At the LDA level, Pt2Se6Sn (P-3m1, #164) (under biaxial strain of +1.5% in the (0001) plane) shows a density of states within about 0.2 eV of the Fermi level of 0.154 states/eV per atom.

According to AM05, Cd4Mg3Se2Te5 (R3m, #160) has an electron effective mass of 0.12 electron masses.

According to LDA, CoRhTaZn (I-4m2, #119) (pressure: 20 GPa) has a density of states within about 0.2 eV of the Fermi level of 0.345 states/eV per atom and a mean Fermi velocity of 5.406 10⁵ m/s.

At the HISS level, Sc2CSb (P63/mmc) shows a lowest optical phonon at the zone centre (negative if imaginary) of 62.19 cm⁻¹.

According to r2SCAN+rVV10, NaInSe2 (P-3m1) (-1% biaxial strain in the (0001) plane) has a calculated smallest direct gap of 1.859 eV.

At the r2SCAN level, CdRhF6 (R-3) shows a formation energy of -2.01 eV per atom.

At the PBEsol level, CaSe4TeZn4 (Imm2, #44) ([100], [010] shear strain component = +4.5%) shows an energy relative to the unstrained cell of 1.766 meV/atom and a shear stress of 0.493 GPa.

At the LDA+SOC level, Al3BAs4 (Amm2) (on the lattice of Al3BP4) shows a calculated smallest direct gap of 0.546 eV.

According to r2SCAN, Hg2Se3Zn (P3m1, #156) (pressure: 2 GPa) (remark: without LO-TO splitting) has a highest zone-center phonon of 224 cm⁻¹.

According to r2SCAN, Ca2MgPd2 (Immm, #71) has a formation energy of -0.66 eV per atom.

At the r2SCAN level, AgGaS2 (C2/m) shows a lattice constant a of 6.211 Å, a lattice constant b of 3.586 Å, a lattice constant c of 7.611 Å, a density of 4.921 g/cm³, a mean distance to the nearest neighbour of 2.377 Å and a mean distance from Ga to its 6 nearest neighbours of 2.449 Å. Experiment gives AgGaS2 (I-42d) a density of 4.58 g/cm³.

According to PBEsol, Hg4ZnSe2Te3 (Imm2) has a volume of 30.7 Å³ per atom.

According to PET-OMat-S (machine-learned potential), CaMg6Sc (P-6m2, #187) has a volume of 24.6 Å³ per atom.

At the r2SCAN level, CsHgKO2 (I4mm, #107) shows a lowest optical phonon at the zone centre (negative if imaginary) of 41.94 cm⁻¹.

At the PET-MAD-S 1.6 (machine-learned potential) level, cadmium selenide (P3_121, #152) shows a volume of 25.5 Å³ per atom. In experiments on CdSe (P63mc), the volume is 28.05 Å³/atom (diffraction).

At the PBEsol level, Hf2S6Zr (Cm, #8) (+1% strain applied along the [100] axis) (remark: without LO-TO splitting) shows a highest zone-center phonon of 399 cm⁻¹.

At the PBEsol level, TaMo7 (I4/mmm) shows a density of states within about 0.2 eV of the Fermi level of 0.553 states/eV per atom, a shear modulus (Hill average) of 121.0 GPa, a Young's modulus (Hill average) of 315.9 GPa, an elastic constant C11 of 426.5 GPa, an elastic constant C12 of 219.5 GPa and an elastic constant C13 of 167.7 GPa.

At the r2SCAN level, CSi3 (C2/m, #12) shows a density of states within about 0.2 eV of the Fermi level of 0.183 states/eV per atom.

According to PET-OMat-S (machine-learned potential), TiV (Imma, #74) has a volume of 15.3 Å³ per atom.

According to GFN1-xTB (tight binding), wurtzite indium(III) nitride (P6_3mc, #186) (+3% [1-100] uniaxial strain, lateral dimensions fixed) has an energy relative to the unstrained cell of 5.584 meV/atom and a uniaxial stress, positive in tension of 3.370 GPa.

At the r2SCAN level, N3Sr3Ta (Cmcm, #63) shows a density of 5.737 g/cm³, a mean distance to the nearest neighbour of 2.240 Å, a lattice constant a of 9.122 Å, a lattice constant b of 11.17 Å, a lattice constant c of 5.523 Å and a mean distance from the Sr site to its first shell of neighbours of 2.722 Å.

At the r2SCAN+D3(BJ)-ATM level, MgTiZnGa (Pmmm) shows a formation energy of -0.30 eV per atom.

At the HSE06 level, GaHfLiPd (F-43m, #216) shows a calculated smallest direct gap of 1.842 eV.

According to LDA, SnO (Pmn21) (+0.75% shear strain between [100] and [010]) has an energy relative to the unstrained cell of 0.022 meV/atom and a shear stress of 0.054 GPa.

According to mTASK, GeS7SeSn3 (P3m1, #156) has a hole mass (harmonic mean over directions) of 0.539 m_e.

According to PBEsol, cubic boron nitride (under biaxial strain of +1% in the (111) plane) (remark: without LO-TO splitting) has a highest zone-center phonon of 1045 cm⁻¹. As measured, unstrained BN (zinc blende (cubic), F-43m) has a highest zone-centre phonon of 1056 cm⁻¹ (Raman scattering).

At the LDA level, lithium yttrium fluoride (P4/mmm, #123) shows a volume of 11.3 Å³ per atom. In the lab, LiYF4 (I41/a) shows a volume of 11.93 Å³/atom (diffraction).

At the MACE-MPA-0 (machine-learned potential) level, Al3CdGaO8Zn (P-1, #2) shows a transverse speed of sound in a polycrystal of 3.965 km/s and an elastic Debye temperature of 600.6 K.

According to PBEsol, Y2Cu2Sn2Se5S (P1) has a density of 5.956 g/cm³, a mean distance to the nearest neighbour of 2.543 Å, a lattice constant a of 3.949 Å, a lattice constant b of 6.871 Å, a lattice constant c of 10.41 Å and a mean distance from S to its nearest neighbour of 2.304 Å.

At the PBEsol level, Al6BSb7 (R3m, #160) shows a volume of 27.6 Å³ per atom.

According to PBEsol, Ba2CuIr (R3m, #160) has a volume of 33.5 Å³ per atom.

At the r2SCAN level, CaGa4YZn2 (Amm2, #38) (in the CaYAu2Ga4 lattice) shows a density of states within about 0.2 eV of the Fermi level of 0.326 states/eV per atom.